Simulation summary

When the CdZnS₂ (1 1 0) surface (I4̄2d) (6.0 Å film) is calculated with HSE06, the calculated direct band gap is 3.083 eV.
When the NaLi₄NBr₂ (112̄0) surface (R3̄m) (5.7 Å film) is calculated with HSE06, the calculated direct band gap is 2.431 eV.
When CaThI₆ (C2/m) is calculated with r²SCAN+D3(BJ), the calculated direct band gap is 3.167 eV.
When the LaTaO₄ (0 0 1) surface (I4₁/a) (11.5 Å film) is calculated with HSEsol, the calculated direct band gap is 5.953 eV.
When YBiO₂I₂ (P4mm) is calculated with HSEsol, the calculated direct band gap is 3.075 eV and the direction-averaged hole mass m_h (harmonic mean) is 0.608 m_e.
We ran HSE06@PBE on the BiSeI (0 1 0) surface (Pnma) (8.5 Å film) and found that its calculated direct band gap is 2.720 eV. When BiSeI (Pnma) is measured, the smallest direct gap is 1.39 eV (film, room-temperature photoluminescence peak).
We ran HSE06 on the MgCdSSe (0 1 0) surface (Pm) (14.6 Å film) and found that its calculated direct band gap is 2.999 eV.
We ran r2SCAN on the In₅NP₃As (0 1 0) surface (Cm) (4.0 Å film) and found that its calculated direct band gap is 2.110 eV.
We ran HSE06 on the KNaCd₂Sb₂ (112̄0) surface (P3̄m1) (7.2 Å film) and found that its calculated direct band gap is 0.567 eV.
When Rb₂Sb₂Al₂O₇ (P3̄m1) is calculated with HSE06, the calculated direct band gap is 4.805 eV.
When the AuSbS₂ (0 0 1) surface (P1̄) (11.9 Å film) is calculated with HSE06, the calculated direct band gap is 2.179 eV.
When the BaH₂TeO₂F₄ (1 0 0) surface (Pmn2₁) (12.3 Å film) is calculated with HISS, the calculated direct band gap is 7.104 eV. In the lab, bulk BaH2TeO2F4 (Pmn21) shows an optical gap of 5.9 eV.